{"formula": "Cs2Ti4O9", "sg": "C2/m", "xc": "HSE06 hybrid DFT", "average volume per atom [Å³ per atom]": 15.1}
{"formula": "Y2MgS4", "sg": "Pnma", "xc": "an estimate of Ce³⁺'s light (PBEsol ΔSCF and a learned potential's force constants)", "estimated Stokes shift of the Ce³⁺ emission [eV]": 0.29, "estimated bandwidth of each component of the Ce³⁺ emission doublet at room temperature [meV]": 211}
{"formula": "MgSnBi2", "sg": "I-42d", "case": "(110) surface plane", "xc": "r2SCAN+rVV10", "specific surface energy [J/m^2]": 0.49}
{"formula": "NdZnSbO", "sg": "P4/nmm", "xc": "r2SCAN meta-GGA", "average volume per atom [Å³ per atom]": 20.8}
{"formula": "BaCu2S2", "sg": "I4/mmm", "xc": "r2SCAN+rVV10", "elongation of the Wulff polyhedron": 1, "flatness of the Wulff construction": 1.04, "relative area of the most exposed facet family in the Wulff construction [%]": 55, "weighted surface energy of the Wulff shape [J/m^2]": 0.671, "formation energy of a 5 nm nanoparticle [eV/atom]": -1.035, "equilibrium crystal shape (ECS) sphericity Ψ": 0.94}
{"formula": "Li2CdSiSe4", "sg": "I-42m", "xc": "HSE06 hybrid DFT", "calculated E_gap [eV]": 2.89}
{"formula": "AlSi28C3", "sg": "I-43m", "xc": "r2SCAN meta-GGA", "B0 [GPa]": 105}
{"formula": "SnS", "sg": "Pmn21", "xc": "r2SCAN+rVV10", "calculated E_gap [eV]": 0.92, "experimental value": "SnS (Pnma): band gap 1.06 eV (single crystal, XPS and inverse photoemission)"}